Calculated properties

| compound | space group | system | method | remark | net magnetic moment [μB per atom] | observed |
|---|---|---|---|---|---|---|
| EuBi₃ intermetallic | No. 123 | - | LDA | - | 0.0 | - |
| vanadium oxide VO₂ | No. 141 | at the lattice parameters of HfO₂ | RPBE | - | 0.3 | - |
| sodium iron oxide Na₂FeO₃ | No. 36 | +1% biaxial strain in (001), no Poisson relaxation | PW91 | - | 0.0 | - |
| BiMn₂O₆Sb | No. 146 | - | PBE+U | - | 0.8 | - |
| vanadium platinum telluride VPtTe₄ | No. 10 | uniaxial strain ε = -2.4% along [100] | revPBE | - | 0.3 | - |
| CoRh intermetallic | No. 63 | - | GGA-PBEsol | not the ground state | 1.1 | - |
| CoCuAl intermetallic | No. 74 | P = 12 GPa | r²SCAN | - | 0.4 | - |
| Co3Ni5B4 | Amm2 | - | GGA-PBEsol | - | 0.1 | - |
| Co₃Fe₂Ni₅ intermetallic | No. 123 | - | WC | - | 1.4 | - |
| lithium barium vanadium oxide LiBa₃VO₆ | No. 167 | - | r²SCAN | - | 0.0 | - |
| MnFeCo₆ intermetallic | No. 123 | - | GGA-PBE | - | 1.8 | - |
| manganese iron gallium arsenide MnFeGaAs | No. 4 | (010) biaxial strain, ε = +0.75% | r²SCAN | - | 1.1 | - |
| cadmium cobalt oxide CdCoO₂ | No. 166 | (0001) biaxial strain, ε = +3.6% | LDA (VWN) | - | 0.8 | - |
| cesium manganese sulfide Cs₂MnS₂ | No. 72 | - | LDA | - | 1.0 | - |
| NiBr2 | - | sheet, +2% uniaxial strain in its plane, at right angles to a shortest lattice vector, other dimensions held | GGA-PBE | - | 0.7 | - |
| cobalt nickel oxide CoNiO₃ | No. 148 | (0001) biaxial strain, ε = -1.5% | GGA-PBEsol | - | 0.2 | - |
| hafnium zirconium chromium nitride HfZrCrN₃ | No. 156 | - | r²SCAN | - | 0.0 | - |
| Co₅GePdSi₅ | No. 25 | - | WC | - | 0.2 | - |
| RuNi intermetallic | No. 123 | at the lattice parameters of RuIr | GGA-PBEsol | - | 0.0 | - |
| strontium iron copper oxide Sr₂FeCuO₆ | No. 225 | uniaxial strain ε = +2.4% along [111] | revPBE | - | 0.3 | - |
| ruthenium niobium oxide RuNbO₄ | No. 65 | +2.4% biaxial strain in (100), no Poisson relaxation | GGA-PBE | - | 0.0 | - |
| GdCuS2 | P21/c | - | PBE+U | - | 0.0 | - |
| La3CeO4 | Amm2 | at 15 GPa | HSE | - | 0.6 | - |
| antiperovskite Fe₃NRh | No. 221 | +1% biaxial strain in (001), no Poisson relaxation | LDA | - | 1.7 | unstrained Fe3NRh (Pm-3m): saturation moment per atom 1.66 μB (powder, saturation magnetisation) |